Calculated properties

At the TASK level, VNb₅Sn₂ intermetallic [P4̄m2] (remark: doubtful: the cells may differ in a second way, such as a distortion that only some of them made, so their differences needn't come from the stated change) shows a density of states within about 0.2 eV of the Fermi level of 1.327 states/eV per atom.
At the r²SCAN level, Ag₂InS₂Se [Cc] shows a lattice constant a of 7.191 Å, a lattice constant b of 12.53 Å, a lattice constant c of 7.101 Å, a density of 5.255 g/cm³, a mean distance to the nearest neighbour of 2.493 Å and a β of the conventional cell of 110.7 °.
At the HSE level, Au₂Cu₃NiSn₂ intermetallic [Amm2] shows an energy of formation of -0.05 eV/atom.
At the rVV10 level, CrPd₂Ag intermetallic [P4/mmm] (at 4 GPa) shows a computed band gap of 0.00 eV.
According to MACE-MPA-0 (machine-learned potential), LiRuO₃ (lithium ruthenium oxide) [R3̄m] has a volume of 13.3 Å³/atom.
At the GGA-PBEsol level, CrHf₂N₅TiW [Imm2] shows a lattice constant a of 3.082 Å, a lattice constant b of 4.327 Å, a lattice constant c of 15.18 Å, a density of 11.66 g/cm³ and a mean distance to the nearest neighbour of 2.112 Å.
According to B1WC, YAlCO [R-3m] has a computed band gap of 1.39 eV.
According to rev-vdW-DF2, LiCdI₃ (lithium cadmium iodide) [C2/m] (uniaxial strain ∥ [100]: +1.6%) has an energy relative to the unstrained cell of 0.499 meV/atom and a uniaxial stress, positive in tension of 0.272 GPa.
At the GGA-PBEsol level, CaIrO3-type magnesium metagermanate (at 2 GPa) shows a volume of 9.1 Å³/atom. In experiments on MgGeO3 (C2/c) at ambient pressure, the volume is 10.88 Å³/atom (293 K, diffraction).
At the rVV10 level, F₄O₂Os [P6₁] (+1% equibiaxial strain in (0001)) shows a volume of 13.7 Å³/atom.
At the PET-OMAD-S (machine-learned potential) level, La6ZrNbBi10 [P-31m] (remark: without LO-TO splitting) shows a top optical phonon of 166 cm-1.
At the HSE level, Cd₃S₃SnTe [Amm2] shows a density of states within about 0.2 eV of the Fermi level of 0.071 states/eV per atom.
At the LDA level, ZrSn3S8 [Cm] (remark: doubtful: the gap is so narrow that the bands may be crossed or inverted) shows a computed smallest direct gap of 0.634 eV.
At the CAM-B3LYP level, Sr₃MoO₆ (strontium molybdenum oxide) [C2/m] (at 5 GPa) shows an onset of strong absorption (10 per μm) of 7.309 eV, a reflectance at 589 nm of 9.293 %, a refractive index at 589 nm of 1.877, an extinction coefficient at 589 nm of 0.000, a refractive index at 193 nm of 2.236 and an extinction coefficient at 193 nm of 0.000.
At the LDA level, C₁₈H₈B₂N₄O₄ [P1̄] (remark: doubtful) shows a hole mass (harmonic mean over directions) of 1.088 m_e.
According to EAM (force field), Fe3Co3PdNi5 [Pmm2] has a shear modulus (Hill average) of 56.86 GPa, a Young's modulus (Hill average) of 152.1 GPa, a Poisson's ratio (Hill average) of 0.338, a longitudinal speed of sound in a polycrystal of 5.096 km/s, a transverse speed of sound in a polycrystal of 2.523 km/s and an elastic Debye temperature of 373.2 K.